DFT results

Compound & Symmetry & measured & Method & E_f [eV atom⁻¹] \\
\hline
PtAl15W8O48 (platinum aluminum tungsten oxide) & C2, monoclinic & - & HSE06 & -2.52 \\
Ba3SrSn2O6 (barium strontium tin oxide) & P-3m1, trigonal & - & r²SCAN & -2.47 \\
zinc-blende InAs & F-43m, cubic & formation enthalpy = -57.7 kJ/mol, or -0.299 eV/atom (ZnS type, 298 K) & r2SCAN+rVV10 & -0.36 \\
Ag-Ga compound Ag5Ga2 & C2/c, monoclinic & - & r2SCAN+rVV10 & 0.00 \\
Zr2TaC2 (zirconium tantalum carbide) & Pmmm, orthorhombic & - & r²SCAN & -0.70 \\
Ti3GeO8 & Cmmm, orthorhombic & - & r²SCAN & -2.92 \\
Zr4CN3 & Pm-3m & - & r²SCAN & -1.74 \\
GeTe3 & P1, triclinic & - & r2SCAN+rVV10 & 0.04 \\
Sr2AlSbO6 & Fm-3m & - & r²SCAN & -2.79 \\
Bi2MgO5 (bismuth magnesium oxide) & Pbca, orthorhombic & - & r²SCAN & -1.54 \\
epsilon-InSe & - & InSe (phase not stated): formation enthalpy = -28 kcal/mol (298 K) & r2SCAN+rVV10 & -0.65 \\
WKSbO6 & Ima2, orthorhombic & - & r2SCAN+rVV10 & -2.10 \\
AlAgP2Se6 & P312, trigonal & - & r2SCAN+rVV10 & -0.37 \\
Ba11Sr4AgO16 & I4/mmm & - & r2SCAN0 & -2.57 \\
Sc-Fe-Ru compound Sc2Fe3Ru & P63/mmc, hexagonal & - & r2SCAN+rVV10 & -0.25 \\
SrZnAl & C2/m & - & r²SCAN & -0.27 \\
ZrTiMo & Imma & - & r²SCAN & -0.07 \\
Zn3ScGaO6 (zinc scandium gallium oxide) & R3m, rhombohedral & - & HSE06 & -2.13 \\
SmTiGe & P4/nmm & - & r²SCAN & -0.78 \\
Sc7V8TcO32 (scandium vanadium technetium oxide) & C2, monoclinic & - & r²SCAN & -2.96 \\
Ge2As2Te5 & P-3m1 & - & HSE06+D3 & -0.03 \\
Ti-Pd compound Ti3Pd2 & P4/mmm, tetragonal & - & r²SCAN & -0.44 \\
Zr-Os-Pd-Ga compound Zr7OsPd16Ga8 & Fm-3m, cubic & - & r²SCAN & -0.63 \\
C14 Laves phase Fe2Nb & P63/mmc, hexagonal & formation enthalpy = -40.8 kJ/mol (C14 Laves (MgZn2 type), drop solution calorimetry) & r²SCAN & -0.02 \\